Calculated properties

crystal  space group  case  theory  average volume per atom [Å^3/atom]  experiment
orthorhombic Nb5 Ru7 Ti1 W1  Amm2, no. 38  -  r²SCAN  15.5  -
hcp palladium  P63/mmc, no. 194  under biaxial strain of +1% in the (10-10) plane  PET-OMAD-S (machine-learned potential)  14.7  unstrained Pd (Fm-3m): volume 14.71 Å³/atom (diffraction)
8H-SiC  P63mc  started as P63mc (form 1)  GFN1-xTB (tight binding)  11.3  volume 10.34 Å³/atom (8-layer polytype, diffraction)
monoclinic Co1 Ho2 Si2  C2/m, no. 12  -  GGA-PBE  18.5  -
rhombohedral C3 Ge2 Pb1 Si4  R3m, no. 160  4 GPa  rev-vdW-DF2  14.6  -
trigonal K2 Li2 Se3 Te1  P3m1, no. 156  0.5 GPa  PBE+D3(BJ)  27.2  -
LiI  P63mc  -  r²SCAN  33.3  LiI (Fm-3m): volume 27.00 Å³/atom (diffraction)
rhombohedral AIS (AgInS2)  R-3m, no. 166  -  r²SCAN  19.9  volume 19.76 Å³/atom (diffraction)